Crystal  Symmetry  System  observed  Method  Remark  Result
CuSr2O2Cl  R-3m, No. 166  -  -  DD-PBE0  -  calculated bandgap energy 5.12 eV
α-GaAgO2  -  -1.5% uniaxial strain along [1-100]  -  BEEF-vdW  -  strain energy per atom 1.782 meV atom⁻¹; uniaxial stress σ (positive in tension) -2.824 GPa
V2CO  I4_1/amd, No. 141  on the lattice of Ti2CO  -  HSE06  -  calculated bandgap energy 0.00 eV
Nb4Ti4Se3S  I4mm, No. 107  -  -  r2SCAN+D3(BJ)  -  DOS near E_F (about ±0.4 eV) 0.601 states/eV per atom; maximum zone-centre vibrational frequency of the computational cell 323.6 cm^-1; mixing enthalpy with respect to P4/nmm TiNbSe and P4/nmm TiNbS 3.943 meV atom⁻¹
ordered AlP0.5As0.5  Pmc2_1, No. 26  -  -  PET-MAD-S 1.6 (machine-learned potential)  -  average lattice thermal conductivity at 300 K 52.34 W/(m K); lattice thermal conductivity (κ_xx + κ_yy + κ_zz)/3 at 300 K with one isotope per element 52.34 W/(m K)
ScBa2SbO6  Fm-3m, No. 225  +2.25% biaxial strain in the (001) plane  unstrained ScBa2SbO6 (Fm-3m): band gap 4.2 eV (powder, diffuse reflectance)  HSE06  -  calculated E_g^dir 5.086 eV
Ti2ZrHfN4  Cmmm, No. 65  -  -  r²SCAN  -  volume 10.8 Å^3/atom
CuNiTi4  P4/mmm, No. 123  -  -  PET-OMat-S (machine-learned potential)  -  volume 15.0 Å^3/atom
Ruddlesden–Popper Ti2Sr3O7  I4/mmm, No. 139  -  electronic permittivity 4.7 (powder, infrared reflectivity fit)  r²SCAN  -  lowest optical-branch frequency at the BZ center (negative for an imaginary mode) 85.75 cm^-1; average high-frequency dielectric constant 4.904; zero-frequency electronic refractive index (directional average) 2.214; birefringence (n_e − n_o) -0.044
SrBO3  P1  on the lattice of BaBO3  -  LAK  -  calculated E_g^dir 4.303 eV
TiTlAuAg2Se4  P-42m, No. 111  -  -  LDA  doubtful: it includes the strain energy of another functional's geometry  E_f -0.35 eV/atom
BAl4Sb5  Cm, No. 8  -  -  HSE06  -  longitudinal wave velocity of the polycrystalline aggregate 4.997 km/s; shear sound speed (polycrystalline) 2.899 km/s; Debye temperature derived from elastic moduli 320.1 K
Cu3CaSi  I4mm, No. 107  on the lattice of CaPt3Si  -  HSE06  -  calculated bandgap energy 0.00 eV
Ni2PdCo2  C2/m, No. 12  -  -  EAM (force field)  -  lowest optical-branch frequency at the BZ center (negative for an imaginary mode) 152.5 cm^-1
CuLa2Si3  P-6m2, No. 187  -  -  r²SCAN  -  bulk resistivity × MFP, c direction 109.6 10⁻¹⁶ Ω m²
ordered PbSe0.6Te0.4  Immm, No. 71  at 4 GPa  -  r²SCAN  -  lowest optical-branch frequency at the BZ center (negative for an imaginary mode) 16.01 cm^-1
Ga4B2As3Sb3  P3m1, No. 156  +0.5% biaxial strain in the (0001) plane  -  PBEsol  without LO-TO splitting  highest optical phonon frequency at Γ 625 cm^-1
Cs2Al2SeS3  Pm  -  -  PBEsol  -  G_H 5.52 GPa; polycrystalline Young's modulus (Hill) 14.70 GPa; maximum zone-centre vibrational frequency of the computational cell 505.7 cm^-1; mixing enthalpy with respect to Ama2 CsAlS2 and Ama2 CsAlSe2 -3.142 meV atom⁻¹; Hill-averaged Poisson ratio 0.332; longitudinal wave velocity of the polycrystalline aggregate 2.700 km/s
GeTe  Pmn2_1, No. 31  -  GeTe (rhombohedral, R3m): highest zone-centre phonon 123 cm⁻¹ (A1 mode, Raman)  optB88-vdW  without LO-TO splitting  highest optical phonon frequency at Γ 138 cm^-1
BiSBr  P2_1/m, No. 11  +1.6% biaxial strain in the (100) plane  -  LDA  -  strain energy per atom 1.627 meV atom⁻¹; average in-plane stress (tensile positive) 0.582 GPa
tetragonal WBaO4  -  -3% biaxial strain in the (001) plane, other dimensions held  -  GW (G0W0 from HSE06)  -  calculated bandgap energy 7.51 eV
GeSiN2O  Cm  -  -  BLYP  -  calculated bandgap energy 3.90 eV
Li4CaP2  R-3m, No. 166  -  -  PBEsol  without LO-TO splitting  highest optical phonon frequency at Γ 481 cm^-1
Cu2In2STeSe2  C2  -  -  HISS+SOC  -  reciprocal of the direction-averaged inverse hole effective mass 0.277 m_e; mixing enthalpy with respect to C2 Cu2In2SSe3 and C2 Cu2In2STe3 6.051 meV atom⁻¹
RuMnYGe2  F222, No. 22  -  -  r²SCAN  -  net magnetic moment μ 0.58 μB per atom
MnCoO3  R3, No. 146  -  -  PBEsol  -  E_f -1.42 eV/atom
SnGe  F-43m  +1.5% biaxial strain in the (001) plane  -  GFN1-xTB (tight binding)  -  strain energy per atom 2.728 meV atom⁻¹; average in-plane stress (tensile positive) 1.012 GPa
Zn2IrMg  P4/mmm, No. 123  -  -  SevenNet-0 (machine-learned potential)  -  E_f -0.29 eV/atom
Bi3GaHf2  P-4m2, No. 115  -  -  PBEsol  -  elastic stiffness constant C33 168.9 GPa; elastic stiffness constant C44 50.15 GPa; Hill-averaged Poisson ratio 0.245; longitudinal wave velocity of the polycrystalline aggregate 3.592 km/s; shear sound speed (polycrystalline) 2.087 km/s; Debye temperature derived from elastic moduli 240.8 K
Ca4O3F2  C2/m  -  -  PBEsol+D3  -  average electron effective mass 0.80 m_e
Zn3AuPd2  P4/mmm, No. 123  +1.5% biaxial strain in the (001) plane  -  PET-OMAD-S (machine-learned potential)  -  strain energy per atom 1.309 meV atom⁻¹; average in-plane stress (tensile positive) 0.907 GPa
AcK2SbTe4  P2/m, No. 10  -  -  r²SCAN  doubtful  average electron effective mass 0.25 m_e